tetragonal WRu2Ni3Al4 intermetallic (No. 99), [110] axis strained uniaxially by +2% / GGA-PBEsol / V/N 12.7 A^3/atom
LaYNi2Ge4 (Amm2), -0.75% biaxial strain in the (001) plane / GGA-PBEsol / V/N 17.9 A^3/atom
NaLiMgZrSe4 (P2/m), -1.5% uniaxial strain along [100] / r²SCAN / V/N 21.7 A^3/atom
triclinic C16H4Cl4N4 (No. 2), at p = 6 GPa / MACE-MPA-0+D3(BJ) (machine-learned potential) (remark: doubtful: it relaxed to a cell whose proportions differ from the given one's by over 8%) / V/N 10.6 A^3/atom [expt.: C16H4Cl4N4 (P-1) at ambient pressure: volume = 12.89 Å³/atom (296 K, diffraction)]
hexagonal PrNiGe (praseodymium nickel germanide) (No. 194) / PET-OMat-S (machine-learned potential) (remark: doubtful: it relaxed to a cell whose proportions differ from the given one's by over 8%) / V/N 20.7 A^3/atom
hexagonal Al3CoIrNiZr3 (No. 174) / GGA-PBEsol / V/N 16.0 A^3/atom
chalcopyrite zinc tin phosphide, +2% biaxial strain parallel to (110) / SG4 / V/N 22.8 A^3/atom
TiNbRu2Co2 (Imm2), +1.5% biaxial strain in the (010) plane / GGA-PBEsol / V/N 13.7 A^3/atom
tetragonal NpSi3 (neptunium silicide) (No. 123), +2.4% biaxial strain parallel to (001) / PBEsol+D3(BJ) / V/N 15.3 A^3/atom
rhombohedral F3O3Tl3W (No. 146), at p = 4 GPa / r²SCAN / V/N 16.9 A^3/atom
trigonal Li3AgSc4Se8 (lithium silver scandium selenide) (No. 164) / PET-OMAD-S (machine-learned potential) / V/N 20.2 A^3/atom
trigonal INiO6Rb (No. 149), at p = 1.5 GPa / PET-OMat-S (machine-learned potential) / V/N 15.4 A^3/atom
In2GaAl2As5 (I-4m2) / PET-OMAD-S (machine-learned potential) / V/N 24.9 A^3/atom
monoclinic K3SiTe3 (No. 12) / SevenNet-0 (machine-learned potential) / V/N 39.1 A^3/atom [expt.: volume = 37.13 Å³/atom (diffraction)]
Ti6NO (R-3) / SevenNet-l3i5 (machine-learned potential) / V/N 14.1 A^3/atom
MnP-type zirconium monotelluride, at p = 2 GPa / DFT-LDA / V/N 23.1 A^3/atom [expt.: ZrTe (Pnma) at ambient pressure: volume = 24.20 Å³/atom (293 K, diffraction)]